* RbTe (space group No. 55): PET-OMAD-S (machine-learned potential) volume 37.7 Å³/atom
* clausthalite (PbSe): GFN1-xTB (tight binding) volume 26.0 Å³/atom [observed: volume = 28.67 Å³/atom (298 K, diffraction)]
* YCu<sub>3</sub>Al<sub>2</sub> (space group No. 191): r2SCAN+SOC volume 15.7 Å³/atom
* LaCu2Al3 (space group P6/mmm): r2SCAN volume 17.6 Å³/atom
* MoWSe2Te2 (space group P3m1): r2SCAN+rVV10 volume 23.0 Å³/atom
* LiInS<sub>2</sub> (space group No. 166): r2SCAN+rVV10 volume 18.5 Å³/atom [observed: LiInS2 (Pna21): volume = 22.43 Å³/atom (diffraction)]
* AlSiCN (space group No. 156), at 2 gigapascals: PBEsol volume 10.3 Å³/atom
* inverse perovskite La<sub>3</sub>InO: PET-OMAD-S (machine-learned potential) volume 25.7 Å³/atom
* SrAu2Ga (space group R-3m): SOGGA11 volume 25.2 Å³/atom
* NaLiZnGeSe<sub>4</sub> (space group No. 7): r2SCAN volume 25.6 Å³/atom
* TiSe (space group P63/mmc), +1% uniaxial strain along [0001]: PBEsol volume 16.6 Å³/atom [observed: unstrained TiSe (P63/mmc): volume = 17.06 Å³/atom (diffraction)]
* In<sub>4</sub>N<sub>3</sub>P (space group No. 8): PET-MAD-S 1.6 (machine-learned potential) volume 17.8 Å³/atom